Simulation summary

Q: What does MEAM (force field) give for Nb₈Fe (Fmmm)?
A: The mean atomic volume is 17.2 Å^3/atom.

Q: What does DFT-r2SCAN give for Ta₂Nb (P3̄m1) (remark: doubtful: two programs disagree under PBEsol)?
A: The refractive index at 589 nm is 2.294.

Q: What does MS1 give for a neutral platinum-on-rhodium antisite in Rh₂Pt (I4/mmm) (27-atom cell, Pt-rich) (remark: doubtful: it includes the strain energy of another functional's geometry)?
A: The formation enthalpy is -0.12 eV.

Q: What does DFT-r2SCAN give for the (110) Mg₂NbPd₃ surface (P4/mmm) (10.3 Å film)?
A: The work function φ is 4.13 eV.

Task: estimate the SG4 result for Sb substituting for Ta in rock-salt TaC (Fm-3m) (1 in 27).
Answer: density of states within about 0.4 eV of the Fermi energy 0.281 states/eV per atom

Q: What does MS-B86bl give for Sc₅CNCl₇ (P1̄) (far pair) (remark: doubtful: it includes the strain energy of another functional's geometry)?
A: The energy of the pair relative to the two isolated defects is -0.798 eV.

Task: estimate the DFT-PBEsol result for tin incorporated on the antimony sublattice in Ti₆CSb (R3̄) (1 in 4).
Answer: substitution energy 0.36 eV

Q: What does DFT-r2SCAN give for SrSnS₂ (Cm)?
A: The mean atomic volume is 26.9 Å^3/atom.

Q: What does DFT-r2SCAN give for Ni2CuAl5 (R3m)?
A: The formation enthalpy is -0.16 eV atom⁻¹.

Q: What does DFT-r2SCAN give for CuCrO₂ (Cmcm)?
A: The largest on-site spin moment is 2.675 μB.
Experiment gives CuCrO2 (R-3m) an ordered moment of 2.8 μB (for Cr, give or take 0.2, the largest moment of an elliptical helix, at 5 K, by neutron diffraction, on a single crystal).

Q: What does DFT-PBEsol give for a neutral zinc-on-scandium antisite in Sr₂ScPt₄Zn₃ (P4̄m2) (40-atom cell, from the pure elements)?
A: The formation enthalpy is 0.91 eV.

Q: What does PET-OMat-S (machine-learned potential) give for cobalt incorporated on the osmium sublattice in Y₄OsBr₄ (C2/c) (1 in 4)?
A: The substitution energy is 1.05 eV.

Task: estimate the DFT-PBEsol result for the (100) UMn₄P₂ surface (P4₂/mnm) (3.5 Å film) (remark: doubtful).
Answer: nearest-neighbor distance averaged over all atoms 2.302 Å, extent of the slab's atomic coordinates along the surface normal 2.630 Å and shortest nearest-neighbor distance 2.111 Å

Task: estimate the DFT-r2SCAN result for tungsten incorporated on the scandium sublattice in ScHfSb (P4/nmm) (1 in 8).
Answer: density of states within about 0.4 eV of the Fermi energy 0.726 states/eV per atom

Q: What does DFT-HSE06 give for chlorine incorporated on the selenium sublattice in Zn₇S₄Se₃ (R3) (1 in 6)?
A: The calculated widest DOS gap near the Fermi level E_F is 2.669 eV and the calculated E_LUMO − E_HOMO is 0.000 eV.

Q: What does DFT-HSE06 give for Si substituting for P (site 1 of 4) in InAl6P7 (I-4m2) (1 in 14)?
A: The calculated widest DOS gap near the Fermi level E_F is 1.576 eV and the calculated E_LUMO − E_HOMO is 0.000 eV.

Q: What does PBEsol+D3 give for a neutral barium-on-potassium antisite in KBaHgSb (F4̄3m) (32-atom cell, from the pure elements) (remark: doubtful)?
A: The formation enthalpy is -0.45 eV.

Q: What does DFT-r2SCAN give for NbVNi₆ (Pmm2)?
A: The density of states within about 0.4 eV of the Fermi energy is 0.740 states/eV per atom.

Task: estimate the optB86b-vdW result for a (101) thin film of MnFe₂Al₃ (about 8 Å thick ({310} on the underlying cubic axes), with In for the outermost Al).
Answer: net magnetization 0.81 μB/atom

Task: estimate the DFT-PBEsol result for the (010) LaRh₆In₅ surface (Cmmm) (13.6 Å film).
Answer: surface energy σ 1.43 J/m2

Q: What does WC give for CsCl-type TiRu?
A: The density of states within about 0.4 eV of the Fermi energy is 0.301 states/eV per atom.

Q: What does PET-OMat-S (machine-learned potential) give for Rb₂MnI₆ (Fm3̄m)?
A: The G_VRH is 5.14 GPa, the E_VRH is 12.67 GPa, the elastic stiffness constant C11 is 12.21 GPa, the elastic stiffness constant C12 is 5.73 GPa, the elastic stiffness constant C44 is 7.01 GPa and the polycrystalline Poisson's ratio ν (Hill average) is 0.232.

Q: What does DFT-HSE06 give for the (100) InAl₂As₂Sb surface (I4̄m2) (8.5 Å film)?
A: The EA is 3.87 eV.

Task: estimate the DFT-r2SCAN result for sulfur incorporated on the oxygen sublattice (site 1 of 4) in Hf₃SnO₈ (P2) (1 in 16).
Answer: substitution energy 4.97 eV